First-principles data

crystal	symmetry	system	measured	method	remark	result
tetragonal PbCdSTe	P4/mmm, No. 123	at 0.5 GPa	-	DFT-PBEsol	-	density of states within about 0.2 eV of the Fermi energy 0.146 states/eV per atom
rhombohedral Pt3Pb2TeS	R3m, No. 160	biaxial ε_∥ = +1.5%, (0001) plane	-	DFT-PBEsol	doubtful	density of states within about 0.2 eV of the Fermi energy 0.266 states/eV per atom
trigonal Si3C2Ge	P3m1, No. 156	-	-	DFT (r2SCAN)	-	density of states within about 0.2 eV of the Fermi energy 0.181 states/eV per atom
PbSiAs2	R3m	-	-	optB86b-vdW	-	density of states within about 0.2 eV of the Fermi energy 0.153 states/eV per atom; mean magnitude of the group velocity on the Fermi surface 3.733 10⁵ m/s
C54 TiSi2	Fddd, No. 70	biaxial ε_∥ = +1%, (001) plane	-	DFT-PBEsol	-	density of states within about 0.2 eV of the Fermi energy 0.373 states/eV per atom
monoclinic CoCdSb2S2	Pm, No. 6	biaxial ε_∥ = -3%, (001) plane	-	DFT-PBEsol	-	density of states within about 0.2 eV of the Fermi energy 0.274 states/eV per atom
monoclinic MoPtSe4	P2/m, No. 10	-	-	DFT-PBE	-	density of states within about 0.2 eV of the Fermi energy 0.635 states/eV per atom
orthorhombic Pd5NiGeSi2	Amm2, No. 38	-	-	DFT-PBE	-	density of states within about 0.2 eV of the Fermi energy 0.225 states/eV per atom
trigonal RuRhCo2	P3m1, No. 156	biaxial ε_∥ = -1.5%, (0001) plane	-	DFT-PBEsol	-	density of states within about 0.2 eV of the Fermi energy 1.037 states/eV per atom; mean magnitude of the group velocity on the Fermi surface 3.727 10⁵ m/s; spin polarization near E_F -5.71 %; maximum spin magnetic moment on a single atom 1.667 Bohr magnetons; strain energy 9.959 meV per atom; avg. in-plane stress (+ = tension) -9.006 GPa
TiNbGe2Si2	C2	-	-	DFT-PBE	-	density of states within about 0.2 eV of the Fermi energy 0.277 states/eV per atom
MoP	P-6m2	at 10 GPa	-	DFT-PBEsol	-	density of states within about 0.2 eV of the Fermi energy 0.361 states/eV per atom; mean magnitude of the group velocity on the Fermi surface 6.616 10⁵ m/s
tetragonal Mg2AgSn2	I41/amd, No. 141	fixed Li2AgSn2 cell	-	revTPSS	-	density of states within about 0.2 eV of the Fermi energy 0.383 states/eV per atom
MnCo	Pm-3m	+3% biaxial strain in the (111) plane, other dimensions held	-	DFT (LDA)	-	density of states within about 0.2 eV of the Fermi energy 1.025 states/eV per atom; mean magnitude of the group velocity on the Fermi surface 2.687 10⁵ m/s; spin polarization near E_F 80.05 %; maximum spin magnetic moment on a single atom 2.628 Bohr magnetons; strain energy 33.05 meV per atom; avg. in-plane stress (+ = tension) 15.23 GPa
ZrTi3Si3Ge	Pm	-1.5% biaxial strain in the (010) plane	-	DFT (r2SCAN)	-	density of states within about 0.2 eV of the Fermi energy 0.249 states/eV per atom
cubic Ag	Fm-3m, No. 225	-	-	WC	doubtful	density of states within about 0.2 eV of the Fermi energy 0.264 states/eV per atom
orthorhombic RhCu	Cmmm, No. 65	-	-	DFT-PBEsol	-	density of states within about 0.2 eV of the Fermi energy 1.270 states/eV per atom; mean magnitude of the group velocity on the Fermi surface 3.476 10⁵ m/s
AgNiCuAl	P4mm	-	-	DFT-PBE	-	density of states within about 0.2 eV of the Fermi energy 0.389 states/eV per atom
hexagonal Ni2SSe	P-6m2, No. 187	-	-	DFT-PBEsol	-	density of states within about 0.2 eV of the Fermi energy 0.631 states/eV per atom; Voigt–Reuss–Hill shear modulus 14.74 GPa; modulus of elasticity (Hill average) 42.79 GPa; elastic stiffness coefficient c11 191.9 GPa; elastic stiffness coefficient c12 141.7 GPa; elastic stiffness coefficient c13 112.3 GPa
tetragonal SrRuO3	I4/mcm, No. 140	biaxial ε_∥ = -2.4%, (001) plane	SrRuO3 (Pnma): ordered moment 1.4 μB (for Ru, at a low temperature, by neutron diffraction, on a powder)	PW91	-	density of states within about 0.2 eV of the Fermi energy 0.495 states/eV per atom; spin polarization near E_F -18.69 %; maximum spin magnetic moment on a single atom 1.152 Bohr magnetons
B2 ScAg	Pm-3m	-	-	DFT (r2SCAN)	-	density of states within about 0.2 eV of the Fermi energy 0.727 states/eV per atom; mean magnitude of the group velocity on the Fermi surface 5.143 10⁵ m/s; Voigt–Reuss–Hill shear modulus 35.89 GPa; modulus of elasticity (Hill average) 94.89 GPa; elastic stiffness coefficient c11 120.4 GPa; elastic stiffness coefficient c12 73.02 GPa
B2 NiTi	-	-	-	WC	-	density of states within about 0.2 eV of the Fermi energy 1.367 states/eV per atom; mean magnitude of the group velocity on the Fermi surface 3.470 10⁵ m/s
orthorhombic VNbS4	Cmmm, No. 65	-	-	DFT-PBE	-	density of states within about 0.2 eV of the Fermi energy 0.654 states/eV per atom
rhombohedral AgCu2Sb	R-3m, No. 166	at 4.5 GPa	-	LAK	-	density of states within about 0.2 eV of the Fermi energy 0.252 states/eV per atom
orthorhombic TaTi3Si2Ge2	Pmmm, No. 47	[010] axis strained uniaxially by +4.5%	-	DFT (r2SCAN)	-	density of states within about 0.2 eV of the Fermi energy 0.530 states/eV per atom; strain energy 11.54 meV per atom; σ (uniaxial, tension positive) 5.367 GPa
orthorhombic CaSbBr	Fmmm, No. 69	-	-	DFT-PBE	-	density of states within about 0.2 eV of the Fermi energy 0.268 states/eV per atom
hexagonal InIO3	P63, No. 173	-	-	RPBE	-	density of states within about 0.2 eV of the Fermi energy 0.299 states/eV per atom
L12 PdCu3	Pm-3m, No. 221	-	-	DFT-PBE	-	density of states within about 0.2 eV of the Fermi energy 0.358 states/eV per atom; Voigt–Reuss–Hill shear modulus 47.96 GPa; modulus of elasticity (Hill average) 129.7 GPa; elastic stiffness coefficient c11 180.6 GPa; elastic stiffness coefficient c12 128.8 GPa; elastic stiffness coefficient c44 72.41 GPa
B2 MgAg	-	-	C11 85.35 GPa (beta', single crystal, 200 K)	PW91	-	density of states within about 0.2 eV of the Fermi energy 0.289 states/eV per atom; mean magnitude of the group velocity on the Fermi surface 13.03 10⁵ m/s; Voigt–Reuss–Hill shear modulus 30.80 GPa; modulus of elasticity (Hill average) 80.10 GPa; elastic stiffness coefficient c11 85.52 GPa; direction-averaged ω_p 8.505 eV
monoclinic Ti2MoIrSi4	Pm, No. 6	biaxial ε_∥ = -4.5%, (001) plane	-	revPBE	doubtful: the average over energy may be far from the value at the Fermi level itself, and can even change the other way	density of states within about 0.2 eV of the Fermi energy 0.483 states/eV per atom
Pt2AuAg	P2/m	-1.5% biaxial strain in the (001) plane	-	DFT-PBEsol	-	density of states within about 0.2 eV of the Fermi energy 0.452 states/eV per atom; strain energy 8.432 meV per atom; avg. in-plane stress (+ = tension) -6.024 GPa
bcc In	-	-	-	DFT-PBEsol	-	density of states within about 0.2 eV of the Fermi energy 0.471 states/eV per atom; mean magnitude of the group velocity on the Fermi surface 14.89 10⁵ m/s; elastic stiffness coefficient c11 41.83 GPa; elastic stiffness coefficient c12 45.10 GPa; elastic stiffness coefficient c44 10.74 GPa
monoclinic Ta2Nb2AsBi3	C2, No. 5	-	-	DFT (LDA)	-	density of states within about 0.2 eV of the Fermi energy 0.277 states/eV per atom